First-principles data

1. Fe12As3P4 (#174): DFT-PBE mean atomic volume 11.6 Å³/atom
2. Y2InN3 (P-3m1), +2% uniaxial strain along [0001]: PET-OMAD-S (machine-learned potential) mean atomic volume 13.9 Å³/atom
3. In3AlN4 (Cm), +0.75% biaxial strain in the (001) plane: PET-OMAD-S (machine-learned potential) E_strained − E_unstrained 1.149 meV per atom, half-trace of the in-plane stress tensor (compression negative) 1.700 GPa
4. L10 PdZn (P4/mmm), +1.6% uniaxial strain along [001]: DFT (r2SCAN) (remark: doubtful; without LO-TO splitting) highest-frequency Γ mode without LO–TO splitting 194 cm⁻¹
5. Zr2V2WMo (C2/m): DFT-PBEsol D(E) averaged from about 0.2 eV below to about 0.2 eV above EF 1.152 states/eV per atom
6. Sr2Zn4TlIn (#166), with the lattice vectors of Sr2Hg4TlIn: DFT-PBEsol D(E) averaged from about 0.2 eV below to about 0.2 eV above EF 0.486 states/eV per atom
7. Y2FeGa10 (#139): DFT-PBE mean atomic volume 19.1 Å³/atom
8. HfTiVN3 (P3m1): DFT-PBEsol (remark: doubtful) D(E) averaged from about 0.2 eV below to about 0.2 eV above EF 0.502 states/eV per atom
9. Cd5S4Se (#160): DFT (LDA) E_form -0.66 eV per atom
10. CuBr (P63mc): SevenNet-0 (machine-learned potential) energy relative to the Pa-3 phase -46.79 meV per atom
11. Ag2CuO2 (#166): PET-OMat-S (machine-learned potential) B0 121 GPa
12. hcp Cu: GFN1-xTB (tight binding) mean atomic volume 14.0 Å³/atom; vs experiment: Cu (Fm-3m): volume = 11.83 Å³/atom (diffraction)
13. FeCo2Ni (P4/mmm): DFT-PBEsol D(E) averaged from about 0.2 eV below to about 0.2 eV above EF 0.909 states/eV per atom, spin polarization around the Fermi energy -57.66 %, maximum spin magnetic moment on a single atom 2.599 Bohr magnetons
14. PtNF (#156), P = 2 GPa: hybrid DFT (HSE06) computed band gap Eg 1.52 eV
15. Ag2MnGeO4 (#7): PBE+U unit cell dimension a 5.761 angstrom, b-axis length 5.789 angstrom, length of lattice vector c 9.127 angstrom, ∠(a, c) of the conventional cell 128.4 degrees
16. W3MoSe8 (#187), (0001)-plane biaxial strain: -3%: GFN1-xTB (tight binding) mh* (harmonic average over directions) 0.990 m_0, E_strained − E_unstrained 21.39 meV per atom, half-trace of the in-plane stress tensor (compression negative) -6.336 GPa
17. MgCdZn8O10 (#156): DFT-PBEsol (remark: without LO-TO splitting) highest-frequency Γ mode without LO–TO splitting 612 cm⁻¹
18. CdI2, sheet, ε_biax = +1% in plane: DFT (r2SCAN) IP 6.77 eV
19. wurtzite MgTe, (10-10)-plane biaxial strain: +4.5%: GW (G0W0@PBE) computed band gap Eg 3.14 eV; vs experiment: unstrained MgTe (β, wurtzite, P63mc): band gap = 3.49 eV (direct)
20. TaW6 (#12): CHGNet 0.3.0 (machine-learned potential) mean atomic volume 16.4 Å³/atom
21. RuFe2Pd (#123), P = 6 GPa: DFT-PBE (remark: doubtful) computed band gap Eg 0.00 eV
22. Mg3ZnO4 (#164), ordered P-3m1 structure with 50% unlike-atom pairs: DFT-PBE mass per unit volume 3.664 g cm⁻³, nearest-neighbor distance averaged over all atoms 2.030 angstrom, unit cell dimension a 3.515 angstrom, length of lattice vector c 17.13 angstrom
23. NiCu9 (P-6m2): DFT-PBEsol net spin moment 0.01 μB per atom
24. NbTaSi2 (#47): PET-OMat-S (machine-learned potential) B0 165 GPa